Simulation summary

compound	symmetry	system	method	remark	result	experiment
Ga$_4$Al$_4$P$_3$As$_5$	Pm	neutral Ga vacancy (site 4 of 4), 32-atom cell, from the pure elements	DFT-PBEsol	doubtful	formation energy 3.83 eV	-
TaWMo$_2$Se$_8$	Pmm2	neutral antisite Ta on the Mo sublattice (site 2 of 2), 24-atom cell, from the pure elements	r²SCAN+rVV10	doubtful: it includes the strain energy of another functional's geometry	formation energy -0.35 eV	-
VTaC$_2$	-	(11-20)-oriented slab, about 9 Å thick ({110} on the underlying cubic axes), with W for the outermost V	DFT-PBE	-	E$_{vac}$ − E$_F$ 4.48 eV	-
Si$_5$C$_3$	Pm	neutral C vacancy (site 2 of 3), 32-atom cell, Si-rich	DFT-PBEsol	-	formation energy 0.24 eV	-
ScTaMo$_4$	F-43m	Ta-site W, 1 in 4	DFT-PBE	-	substitutional energy 0.82 eV	-
PbHgTe$_2$	P3m1	2D slab, 3 layers	rev-vdW-DF2	doubtful	E$_{vac}$ − E$_F$ 5.06 eV	-
Mo$_2$SSe$_3$	P3m1	under -0.75% of biaxial strain in the (0001) plane	PBE+D3(BJ)	-	unit-cell edge length a 3.221 Å; c-axis length 12.60 Å	-
GeCrTe$_3$	R-3	2D slab, 1 layer	hybrid DFT (HSE06)	-	theoretical band gap 1.00 eV	bulk GeCrTe3 (R-3): band gap 0.6 eV (indirect, approximate)
WMoS4	Cm	sheet, 2 layers	hybrid DFT (HSE06)	-	theoretical direct band gap 2.270 eV	bulk Mo0.5W0.5S2 (alloy, 2H, P63/mmc): smallest direct gap 1.94 eV (80 K, reflectance spectroscopy)
marcasite-type CuSe$_2$	-	-	DFT-PBE	-	average volume per atom 20.4 Å³/atom	volume 20.40 Å³/atom (diffraction)
epsilon-InSe	P-6m2	neutral H interstitial, under -2% of biaxial strain in the (0001) plane, 32-atom cell	PBE+D3(BJ)	doubtful: the moment doesn't fit the electron count, so bands are partly filled on this k-mesh	theoretical largest gap near E$_F$ 0.532 eV; theoretical electronic gap between occupied and empty levels 0.000 eV	undoped InSe (P-6m2): band gap 1.31 eV (4 K, near-band-edge photoluminescence peak)
Mg4SO3	Pm-3m	-	DFT-PBEsol	doubtful: it includes the strain energy of another functional's geometry	heat of formation -2.12 eV atom⁻¹	-
CaAl$_2$SnO$_6$	R-3	-	DFT-PBE	doubtful	directionally averaged hole effective mass (harmonic mean) 2.556 m0	-
4H-SiC	P63mc	Sb substituting for Si (site 2 of 2), 1 in 16	DFT-PBEsol	-	theoretical largest gap near E$_F$ 1.936 eV; theoretical electronic gap between occupied and empty levels 0.000 eV	undoped SiC (4H polytype, P63mc): band gap 3.26 eV
AuAgTe$_4$	P2/c	neutral Ag self-interstitial, 24-atom cell	DFT-PBEsol	-	max. displacement of host atoms 0.304 Å	-
(001) HfTa$_2$C$_3$ surface	Immm	4.8 Å film	r²SCAN+rVV10	-	E$_{vac}$ − E$_F$ 4.31 eV	-
InSb$_3$Se$_3$Te$_3$	Pm	2D slab, 1 layer	PBE+D3(BJ)	doubtful	VBM depth below vacuum 5.21 eV	-
Li2ZrTeO6	R3	Nb substituting for Te, 1 in 4	DFT-PBEsol	doubtful: it includes the strain energy of another functional's geometry	substitutional energy -5.35 eV	-
1T-CrTe$_2$	-	2D slab, 5 layers	vdW-DF-C09	-	N(E) within ~0.2 eV of E$_F$ 0.529 states/eV per atom; near-E$_F$ spin polarization 50.32 %; highest spin moment of any atom 2.715 μB	-
ZrSn$_3$S$_8$	P2/m	-	HSE06@PBE	-	theoretical band gap 1.50 eV	-
KBa2AsBr2	Amm2	substitutional Lu impurity at the Ba site, 1 in 8	DFT-PBE	doubtful: the moment doesn't fit the electron count, so bands are partly filled on this k-mesh	total spin moment m$_s$ of the cell 0.667 μB; highest spin moment of any atom 0.106 μB	-
cubic SrTiO$_3$	Pm-3m	Ti-site Ta, 1 in 7	DFT-PBEsol	doubtful	total spin moment m$_s$ of the cell 0.203 μB; highest spin moment of any atom 0.029 μB	-
AuBr	P4$_2$/ncm	Au-site Cd, 1 in 16	DFT (LDA)	doubtful	total spin moment m$_s$ of the cell 0.001 μB; highest spin moment of any atom 0.000 μB	-
LaTaO$_4$	P2/c	-	MS2	-	theoretical band gap 4.13 eV	-
In$_2$BrI	Amm2	-	DFT-PBEsol	-	heat of formation -0.65 eV atom⁻¹	-
beta-Si$_3$N$_4$	-	N-site S (site 1 of 2), 1 in 16	PBEsol+D3(BJ)	-	total spin moment m$_s$ of the cell 1 μB; highest spin moment of any atom 0.128 μB	-
Bi2Te2Se	R-3m	sheet, 3 layers	hybrid DFT (HSE06)	-	theoretical band gap 0.67 eV	bulk Bi2Te2Se (R-3m): band gap 0.3 eV
rock-salt ZrN	-	neutral O interstitial, 32-atom cell, Zr-rich	WC	doubtful: it includes the strain energy of another functional's geometry	formation energy -0.05 eV	-
wurtzite ZnSe	P63mc	(11-20) surface, 7.9 Å film	DFT-PBEsol	-	CBM depth below vacuum 3.70 eV	ZnSe (cubic, F-43m): electron affinity 4.09 eV
(010) Hf$_4$ZnSn surface	C2/m	3.6 Å film	DFT-PBEsol	-	N(E) within ~0.2 eV of E$_F$ 1.175 states/eV per atom	-
TiPdSi2	Pmn21	(100) surface, 3.9 Å film	DFT-PBEsol	-	average nearest-neighbor distance 2.454 Å; separation of the film's two opposite outermost atomic planes 2.268 Å; shortest nearest-neighbor distance 2.424 Å	-
NbP	I41md	(100) surface, 8.4 Å film	hybrid DFT (HSE06)	-	E$_{vac}$ − E$_F$ 4.81 eV	-